{"formula": "BiOF (bismuth oxyfluoride)", "sg": "R-3m", "case": "sheared by +1.5% between the [1-100] and [0001] axes", "xc": "HSE06+D3", "remark": "doubtful", "hole effective mass mh* harmonically averaged over directions [m_0]": 1.630}
{"formula": "Co2CaBaO8", "sg": "C2", "xc": "SOGGA", "magnetization M [Bohr magnetons per atom]": 0.17}
{"formula": "Ir3Au", "sg": "I4/mmm", "case": "on the lattice of Ir3Rh", "xc": "PBEsol", "remark": "doubtful", "average band velocity magnitude at EF [10⁵ m/s]": 4.213}
{"formula": "Ag3AsSe4", "sg": "P-43m", "xc": "PBEsol", "modulus of rigidity (Hill average) [GPa]": 10.49, "VRH Young's modulus [GPa]": 29.68, "elastic tensor component C11 [GPa]": 65.38, "elastic tensor component C12 [GPa]": 54.32, "elastic tensor component C44 [GPa]": 16.08, "Voigt-Reuss-Hill Poisson ratio ν_VRH": 0.415}
{"formula": "Al8Ag2Ni3Rh3", "sg": "P4/mmm", "xc": "PET-OMat-S (machine-learned potential)", "V/N [Å³/atom]": 13.7}
{"formula": "CoMn4Ge", "sg": "Cmmm", "xc": "r2SCAN", "density of states within about 0.2 eV of the Fermi energy [states/eV per atom]": 1.009, "spin polarization near the Fermi level [%]": 24.21, "largest on-site spin moment [μB]": 2.450}
{"formula": "Hf4TiMo", "sg": "Amm2", "case": "at 4 GPa", "xc": "r2SCAN", "density of states within about 0.2 eV of the Fermi energy [states/eV per atom]": 1.050}
{"formula": "AlIrTiCa", "sg": "P4/nmm", "xc": "r²SCAN+rVV10", "remark": "doubtful: it includes the strain energy of another functional's geometry", "relative energy E_rel (reference: F-43m ordering) [meV per atom]": 100.7}
{"formula": "CaZnSi", "sg": "P-6m2", "xc": "r2SCAN", "elastic tensor component C13 [GPa]": 23.79, "elastic tensor component C33 [GPa]": 85.28, "elastic tensor component C44 [GPa]": 31.82, "Voigt-Reuss-Hill Poisson ratio ν_VRH": 0.212, "longitudinal acoustic velocity (polycrystalline average) [km s⁻¹]": 5.821, "polycrystalline transverse sound velocity [km s⁻¹]": 3.520}
{"formula": "Li2MoF6 (lithium hexafluoromolybdate(IV))", "sg": "P312", "case": "ε_biax = -1% in the (0001) plane", "xc": "r2SCAN", "unit-cell edge length a [angstrom]": 5.010, "c lattice constant [angstrom]": 4.513, "crystallographic density Dx [g/cm3]": 3.789, "nearest-neighbor distance averaged over all atoms [angstrom]": 1.980, "shortest center-to-vertex distance in the F coordination polyhedron [angstrom]": 1.966, "maximum first-shell F–neighbour separation r_max [angstrom]": 2.059}
{"formula": "HfSi3C4", "sg": "P-43m", "case": "Imm2 order with 50% unlike pairs", "xc": "GFN1-xTB (tight binding)", "remark": "doubtful", "CBM effective mass [m_0]": 1.48}
{"formula": "Ir4Mg2SrSi4", "sg": "I-42m", "xc": "LDA", "density of states within about 0.4 eV of the Fermi energy [states/eV per atom]": 0.384}
{"formula": "MoAsP", "sg": "Pca21", "xc": "PBEsol", "density of states within about 0.4 eV of the Fermi energy [states/eV per atom]": 0.244}
{"formula": "InGa4N4Sb", "sg": "Cm", "xc": "SevenNet-l3i5 (machine-learned potential)", "remark": "without LO-TO splitting", "ω_max(Γ) [cm^-1]": 469}
{"formula": "Ag2SnS2Te", "sg": "Cmc21", "case": "+1% uniaxial strain along [100]", "xc": "PBEsol", "strain energy per atom [meV per atom]": 0.331, "tension-positive uniaxial stress [GPa]": 0.418}
{"formula": "SrCaAs4", "sg": "C2/m", "xc": "HSE06", "lowest q = 0 optical phonon frequency ν_opt (minus sign if imaginary) [cm^-1]": 52.09}
{"formula": "Bi2PbLa", "sg": "P4/mmm", "xc": "r²SCAN+rVV10", "remark": "doubtful", "density of states within about 0.2 eV of the Fermi energy [states/eV per atom]": 0.587, "average band velocity magnitude at EF [10⁵ m/s]": 7.120}
{"formula": "CsBrF6 (cesium hexafluorobromate)", "sg": "R-3m", "xc": "r2SCAN", "calculated energy gap [eV]": 4.06}
{"formula": "Al2Ru5Ti3", "sg": "P4/mmm", "xc": "AM05", "remark": "doubtful", "density of states within about 0.2 eV of the Fermi energy [states/eV per atom]": 0.481}
{"formula": "VSnS2Se2", "sg": "P-6m2", "xc": "r²SCAN+rVV10", "density of states within about 0.2 eV of the Fermi energy [states/eV per atom]": 0.437, "spin polarization near the Fermi level [%]": 28.03, "largest on-site spin moment [μB]": 1.550}
{"formula": "InCoFe", "sg": "I4mm", "xc": "PBEsol", "V/N [Å³/atom]": 13.8}
{"formula": "W2MoSiC4", "sg": "P3m1", "case": "-3% biaxial strain in the (0001) plane, other dimensions held", "xc": "PET-OMat-S (machine-learned potential)", "strain energy per atom [meV per atom]": 32.38, "average of the two in-plane principal stresses (tension taken as positive) [GPa]": -15.14}
{"formula": "CaBa3Te2Se2", "sg": "Imm2", "xc": "PBEsol", "relative energy E_rel (reference: Cmmm ordering) [meV per atom]": -25.59}
{"formula": "BaMn2PBi", "sg": "I4mm", "xc": "MACE-MPA-0 (machine-learned potential)", "remark": "not the ground state", "V/N [Å³/atom]": 22.7}
{"formula": "PtV3", "sg": "Pm-3m", "xc": "PBEsol", "crystallographic density Dx [g/cm3]": 10.60, "nearest-neighbor distance averaged over all atoms [angstrom]": 2.681, "unit-cell edge length a [angstrom]": 3.792, "avg. NN distance at the V site (12 neighbors) [angstrom]": 2.681, "experiment": "a = 3.918 Å (diffraction)"}
{"formula": "AlSiSb", "sg": "P3m1", "case": "ε_biax = -3% in the (11-20) plane", "xc": "HSE06", "calculated energy gap [eV]": 0.38}
{"formula": "AlGaB2As4", "sg": "Imm2", "xc": "PBEsol+D3(BJ)", "remark": "doubtful: it includes the strain energy of another functional's geometry", "relative energy E_rel (reference: Amm2 ordering) [meV per atom]": 41.02}
{"formula": "rock-salt GaN", "sg": "Fm-3m", "xc": "r2SCAN", "V/N [Å³/atom]": 9.4, "experiment": "GaN (P63mc): volume = 11.52 Å³/atom (diffraction)"}
{"formula": "CuBa2P2", "sg": "Cmc21", "xc": "r2SCAN", "V/N [Å³/atom]": 29.5}
{"formula": "Ga2GeS5", "sg": "Cmcm", "xc": "WC", "calculated energy gap [eV]": 0.93}
{"formula": "C4H4O2", "sg": "P21", "xc": "rVV10", "CBM effective mass [m_0]": 1.85}
{"formula": "C10H6Se2", "sg": "P-1", "xc": "r²SCAN+D3(BJ)+SOC", "CBM effective mass [m_0]": 1.55}